How well do first-principles methods describe Ce2S3 (Pnma)?

Density: calculated: PBEsol 5.669 g/cm³ | expt.: 5.15 g/cm³ (type A); 5.18 g/cm³ (α)
Volume: calculated: PBEsol 22.05 Å³/atom; MACE-MPA-0 (machine-learned potential) 23.16 Å³/atom | expt.: 24.27 Å³/atom (diffraction)